crystal & space group & case & theory & remark & volume per atom [A^3/atom] & observed \\
\hline
Cu$_3$Ag & I4/mmm, #139 & - & PBEsol+SOC & - & 13 & - \\
ZrV3C2N2 & P-6m2 & - & PBEsol & - & 10 & - \\
SiO2 & P6322 & -0.8% uniaxial strain along [0001] & r2SCAN+D4 & - & 16 & unstrained SiO2 (P3121): volume 12.58 Å³/atom (diffraction) \\
MgLuPd$_4$In$_2$ & R$\bar{3}$m, #166 & +0.75% uniaxial deformation along [0001] & PET-MAD-S 1.6 (machine-learned potential) & - & 18 & - \\
LiLa$_2$RuO$_6$ & C2/m, #12 & (001)-plane biaxial strain: -3.6% & r²SCAN & - & 12 & unstrained LiLa2RuO6 (P21/c): volume 12.20 Å³/atom (diffraction) \\
VWRu$_2$Ni$_4$Si$_{10}$ & C2, #5 & - & PBEsol & - & 14 & - \\
rocksalt cadmium oxide & - & (001)-plane biaxial strain: -1% & PET-MAD-S 1.6 (machine-learned potential) & - & 13 & unstrained CdO (Fm-3m): volume 12.94 Å³/atom (diffraction) \\
Bi$_2$Al$_2$Te$_3$S$_3$ & Pm, #6 & - & r2SCAN+D3(BJ) & - & 27 & - \\
AgMnSnSe$_4$ & Imma, #74 & - & r²SCAN & doubtful & 24 & - \\
TiNbMo$_2$O$_6$ & R3, #146 & - & PET-OMat-S (machine-learned potential) & doubtful: it relaxed to a cell whose proportions differ from the given one's by over 8% & 12 & - \\
Na$_4$Si$_3$Ge & Pmm2, #25 & (010)-plane biaxial strain: +0.5% & r²SCAN & - & 24 & - \\
CaAgSb & Pnma, #62 & (001)-plane biaxial strain: +1.5% & r²SCAN & - & 25 & unstrained CaAgSb (Pnma): volume 24.75 Å³/atom (diffraction) \\
RbCaSbBr6 & P-31m & - & PET-OMat-S (machine-learned potential) & - & 40 & - \\
Hf$_3$NbO$_8$ & P$\bar{4}$m2, #115 & - & MS2 & - & 11 & - \\
UNi4Al & F-43m & +2% biaxial strain in the (001) plane & LDA+SOC & - & 13 & - \\
Sr$_2$LiAuO$_4$ & P4/mmm, #123 & - & PBEsol & - & 14 & - \\
Rb3SbTe4 & I-43m & - & HSE06 & - & 45 & - \\
Mn2Ir2Co2GaSi & P-4m2 & +1.5% biaxial strain in the (001) plane & PBEsol & - & 12 & - \\
Cd$_2$Sn$_4$Se$_5$Te & P3m1, #156 & - & PBEsol & - & 26 & - \\
beta-aluminum titanate & Cmcm, #63 & (001)-plane biaxial strain: -1.2% & rigid-ion Morse (force field) & doubtful: it relaxed to a cell whose proportions differ from the given one's by over 8% & 10 & - \\
CaPt$_4$O$_8$ & R$\bar{3}$m, #166 & - & PET-OMat-S (machine-learned potential) & - & 15 & - \\
GeSe & P63/mmc & - & HISS & - & 22 & GeSe (Pnma): volume 22.91 Å³/atom (diffraction) \\
C$_6$N$_6$S$_3$ & P2$_1$, #4 & - & MACE-MPA-0+D3(BJ) (machine-learned potential) & doubtful: it relaxed to a cell whose proportions differ from the given one's by over 8% & 16 & C6N6S3 (Pbca): volume 18.88 Å³/atom (diffraction) \\
V$_6$TeSe & R$\bar{3}$, #148 & - & PBEsol & - & 14 & - \\